DFT results

When cubic LiZnP in F4̄3m is calculated with B3LYP, the calculated minimum direct band gap is 2.55 eV.

When cubic TaN is calculated with DFT (PBEsol), the V/N is 10.5 Å³ per atom. Experimentally, TaN (P6/mmm) has a volume of 11.31 Å³/atom (diffraction).

We ran B3LYP on inverse perovskite LiBaF₃ and found that its high-frequency relative permittivity is 2.39.

When γ′-Ni₃Al is calculated with revPBE+D3, the G_iso is 104 GPa, the polycrystalline Young's modulus E is 268 GPa, the Poisson's ratio of a randomly oriented polycrystal is 0.284, the c11 is 279 GPa, the c12 is 170 GPa and the c13 is 170 GPa. Measurements on it find a shear modulus of 77.3 GPa (L1_2), a Young's modulus of 203.1 GPa (cubic L12, ceramic, 300 K), a Poisson's ratio of 0.308 (γ', polycrystalline average), a C11 of 223 GPa (single crystal, 300 K) and a C12 of 148 GPa (L1_2, single crystal, 298 K).

When tetragonal TiAu₂ in I4/mmm is calculated with PBE+D3, the formation enthalpy is -0.47 eV per atom.

When Cs3As in P63cm is calculated with RPBE, the formation enthalpy is -0.19 eV per atom.

We ran BEEF-vdW on cubic BaZrO₃ and found that its G_iso is 92.4 GPa, its polycrystalline Young's modulus E is 229 GPa, its Poisson's ratio of a randomly oriented polycrystal is 0.239, its c11 is 284 GPa, its c12 is 77.8 GPa and its c13 is 77.8 GPa. As measured, it has a shear modulus of 103 GPa (cubic perovskite), a Young's modulus of 240.5 GPa (polycrystal, 96% dense, 298 K) and a Poisson's ratio of 0.237 (polycrystal, 96% dense, 298 K).

We ran r2SCAN meta-GGA on α-WCl₆ and found that its calculated electronic band gap is 1.93 eV.